Simulation summary

Sb4NI (space group P3m1, No. 156) was studied in optB88-vdW, where its volume equals 28.2 Å³ per atom.
10H-silicon carbide (space group P3m1, No. 156) was studied in PET-OMAD-S (machine-learned potential), where its volume equals 10.3 Å³ per atom. Experiment gives it a volume of 10.34 Å³/atom (diffraction).
Within PET-OMat-S (machine-learned potential), PtMg2 (space group P6222, No. 180) (biaxially strained by +2% in the (10-10) plane) is found to have a volume of 19.7 Å³ per atom.
Hf4Nb (space group P-3m1) (at 0.5 GPa) was studied in DFT-LDA, where its volume equals 20.2 Å³ per atom.
Within PET-OMat-S (machine-learned potential), hcp cadmium (under 6 GPa) is found to have a volume of 20.3 Å³ per atom. Experiment gives Cd (P63/mmc) at ambient pressure a volume of 21.59 Å³/atom (diffraction).
In5AuNi2Pd2 (space group Pm, No. 6) (biaxially strained by -2% in the (001) plane) was studied in PET-MAD-S 1.6 (machine-learned potential), where its volume equals 18.3 Å³ per atom.
Within GGA-PBEsol, HfTiO4 (hafnium titanate) (space group C2/m, No. 12) is found to have a volume of 12.5 Å³ per atom.
Within GGA-PBEsol, Ga6AsSb5 (space group Cm, No. 8) is found to have a volume of 27.5 Å³ per atom.
Within GGA-PBEsol, Ca3SeTe2 (space group P-6m2, No. 187) is found to have a volume of 29.4 Å³ per atom.
Within GFN1-xTB (tight binding), Ge3C2 (space group Imm2, No. 44) is found to have a volume of 15.0 Å³ per atom.
Within PET-OMAD-S (machine-learned potential), WHfCSi (space group R3m, No. 160) (biaxially strained by -3% in the (0001) plane) is found to have a volume of 13.5 Å³ per atom.
NiPtGe2 (space group Pmc21, No. 26) (biaxially strained by +1.2% in the (001) plane) was studied in GGA-PBE, where its volume equals 15.5 Å³ per atom.
Within GFN1-xTB (tight binding), GeSi5 (space group I-4m2, No. 119) (under 4 GPa) is found to have a volume of 21.4 Å³ per atom.
Al2NP (space group P-6m2) was studied in PBE+D3(BJ), where its volume equals 16.0 Å³ per atom.
Within GGA-PBEsol, Ge6SSe2Te3 (space group C2/m, No. 12) (under 1.5 GPa) is found to have a volume of 22.5 Å³ per atom.
Within GGA-PBEsol, CdZn3S2SeTe (space group Cm, No. 8) (biaxially strained by +0.5% in the (001) plane) is found to have a volume of 23.6 Å³ per atom.